Calculated properties

1. C10H10I2CdN6O2 in P-1: GW (G₀W₀@r2SCAN) calculated band gap 4.2 eV
2. Sb4SSe3Te2 in R3m, biaxially strained by -2% in the (0001) plane: TASK mean electron mass 0.23 m_e
3. NiPt in Amm2, ε_[001] = +1%, uniaxial: TASK net moment 0.6 μB/atom; vs experiment: unstrained Ni0.5Pt0.5 (alloy, Fm-3m): saturation moment per atom = 0.22 μB (average moment per atom)
4. Ni3CuAl2 in P3m1: HSE06 hybrid DFT bulk modulus 146 GPa
5. PbGeAs2 in Fdd2: HSE06 hybrid DFT calculated band gap 0.0 eV
6. C18H10Cl2Sb2 in P21/c: rVV10 energy of formation 0.0 eV/atom
7. PtSe5SF2 in P1: HSE06 hybrid DFT calculated smallest direct gap 1.943 eV
8. Y2Cu3RhB4C2 in C222: r2SCAN meta-GGA density of states within about 0.4 eV of the Fermi level 0.356 states/eV per atom
9. PbZn2O3 in Immm: GGA-PBEsol mean electron mass 0.92 m_e
10. Zn5Te2SSe2 in P1, P1 ordered phase, 39% dissimilar pairs: r2SCAN meta-GGA energy of formation -0.7 eV/atom
11. PuRu2 in P63/mmc: PBEsol+SOC density of states within about 0.4 eV of the Fermi level 2.051 states/eV per atom, largest spin moment on one atom 4.199 μB, largest orbital moment on one atom, in size 2.319 μB
12. Cu7Al in I4/mmm: r2SCAN meta-GGA density 8.326 g/cm³, mean distance to the nearest neighbour 2.531 Å, lattice constant a 3.615 Å, lattice constant c 14.40 Å, mean distance from the Cu site to its 12 nearest neighbours 2.551 Å
13. Hg3PbTe4 in Pm-3m: r2SCAN meta-GGA volume 30 Å³/atom
14. ErIrSi3 in I4mm, ε_[001] = -0.8%, uniaxial: GGA-PBEsol density of states within about 0.2 eV of the Fermi level 1.610 states/eV per atom, spin polarisation near the Fermi level -84.45 %, largest spin moment on one atom 2.472 μB, energy relative to the unstrained cell 0.585 meV/atom, uniaxial stress, positive in tension -1.324 GPa
15. Pt6GaGe in I-42m, (001) in-plane biaxial strain of +1.6%, no out-of-plane cell relaxation: HISS+SOC density of states within about 0.2 eV of the Fermi level 0.425 states/eV per atom
16. ZnGaAlS4 in I-4, at 0.5 GPa: GGA-PBEsol (remark: without LO-TO splitting) top optical phonon 450 cm-1
17. UCo3 in R-3m, biaxially strained by +4.5% in the (0001) plane: GGA-PBEsol volume 13 Å³/atom
18. C14Cl8S2 in P21/c: DFT-LDA calculated band gap 2.0 eV
19. Ti2V3Fe in R-3m: r2SCAN meta-GGA calculated band gap 0.0 eV
20. rhombohedral LAO in R-3c: r2SCAN meta-GGA onset of strong absorption (10 per μm) 5.336 eV, reflectance at 589 nm 12.81 %, refractive index at 589 nm 2.115, extinction coefficient at 589 nm 0.000, refractive index at 193 nm 2.357, extinction coefficient at 193 nm 0.965; vs experiment: refractive index = 2 (at 1240 nm, spectroscopic ellipsometry)
21. SnZnSe2 in I-42d: GGA-PBEsol volume 24 Å³/atom
22. Ni4CoSn in C2/m: SevenNet-0 (machine-learned potential) volume 12 Å³/atom
23. Co3Ni in I4/mmm: GGA-PBEsol density 9.424 g/cm³, mean distance to the nearest neighbour 2.439 Å, lattice constant a 3.471 Å, lattice constant c 13.78 Å, mean distance from the Co site to its 12 nearest neighbours 2.448 Å
24. Ge6H12N3OP in R3m: rVV10 (remark: without LO-TO splitting) top optical phonon 2101 cm-1
25. HfZr3Ti3Sn in P3m1: PET-MAD-S 1.6 (machine-learned potential) energy of formation -0.1 eV/atom
26. PtCu3 in Pmm2: GGA-PBEsol energy of formation -0.1 eV/atom; vs experiment: PtCu3 (Pm-3m): formation enthalpy = -43.19 kJ/mol (powder, direct synthesis calorimetry)
27. C5H10CdN4O4S2 in P212121, under 4 GPa pressure: PBEsol+D3(BJ) (remark: doubtful) hole mass (harmonic mean over directions) 2.931 m_e
28. LaCuSb in P63/mmc: HSE06 hybrid DFT (remark: doubtful: it includes the strain energy of another functional's geometry) energy of formation -1.0 eV/atom
29. CaSeO3 (calcium selenite) in P21/c, (010) in-plane biaxial strain of +1.5%, no out-of-plane cell relaxation: HSE06 hybrid DFT calculated band gap 5.8 eV
30. HgZn3S3Te in P3m1: DFT-LDA volume 23 Å³/atom
31. BaAg2SiO3Se in Cmm2: r2SCAN meta-GGA mean electron mass 0.35 m_e
32. MgV2O4 in I41/amd: r2SCAN meta-GGA volume 11 Å³/atom; vs experiment: MgV2O4 (Fd-3m): volume = 10.66 Å³/atom (diffraction)